Calculated properties

When As2O3 [Cc] is calculated with r²SCAN+rVV10, the volume per atom is 15.9 Å^3/atom. Measurements on As2O3 (P21/c) find a volume of 15.30 Å³/atom (diffraction).
When RaVN2F4 [I-4m2] is calculated with HSE, the volume per atom is 16.1 Å^3/atom.